DFT results

Experiment gives TiSb (P63/mmc) a volume of 22.91 Å³/atom (diffraction).
Task: estimate the GGA-PBEsol result for NiAs-type TiSb.
Answer: atomic volume 21.7 Å³ per atom

Q: What does GGA-PBEsol give for Ti2N2O (space group Cmc21)?
A: The atomic volume is 16.3 Å³ per atom.

Q: What does PET-OMat-S (machine-learned potential) give for Ti2SiPb (space group P-6m2)?
A: The atomic volume is 20.0 Å³ per atom.

Q: What does GGA-PBEsol give for CsTlP2S6 (space group Imm2) (-2.4% biaxial strain in the (100) plane)?
A: The atomic volume is 25.8 Å³ per atom.

Task: estimate the GFN1-xTB (tight binding) result for Ga3AlO6 (space group Cm) (+0.75% uniaxial strain along [001]).
Answer: atomic volume 11.1 Å³ per atom

In the lab, AlCu (C2/m) shows a volume of 14.03 Å³/atom (diffraction).
Task: estimate the EAM (force field) result for AlCu (space group Imma).
Answer: atomic volume 14.5 Å³ per atom

Q: What does r²SCAN give for SnSiGe2 (space group P3m1)?
A: The atomic volume is 24.9 Å³ per atom.

Task: estimate the MACE-MPA-0 (machine-learned potential) result for Sc3PO7 (space group R3m).
Answer: atomic volume 13.5 Å³ per atom

Q: What does GGA-PBE give for Ti3Sn (space group Fm-3m)?
A: The atomic volume is 18.2 Å³ per atom.

Q: What does GGA-PBE give for Nd3Ni6Si2 (space group Im-3m)?
A: The atomic volume is 16.2 Å³ per atom.

Task: estimate the EAM (force field) result for FePd2PtNi4 (space group P4mm) (under uniaxial strain of +0.75% in the [001] direction).
Answer: atomic volume 12.4 Å³ per atom

Q: What does GGA-PBEsol give for W2MoSi6 (space group C222) (under uniaxial strain of -1.5% in the [100] direction)?
A: The atomic volume is 13.2 Å³ per atom.

Q: What does PET-MAD-S 1.6 (machine-learned potential) give for Ge2SiC (space group P3m1) (biaxially strained by +3% in the (0001) plane)?
A: The atomic volume is 17.3 Å³ per atom.

Q: What does Stillinger-Weber (force field) give for Cd2Zn3Se4Te (space group Imm2) (biaxially strained by +3% in the (001) plane)?
A: The atomic volume is 26.5 Å³ per atom.

Task: estimate the SevenNet-l3i5 (machine-learned potential) result for NiCu2 (space group Fm-3m).
Answer: atomic volume 13.7 Å³ per atom

Task: estimate the GGA-PBE result for MgIrAs2 (space group R3m).
Answer: atomic volume 24.0 Å³ per atom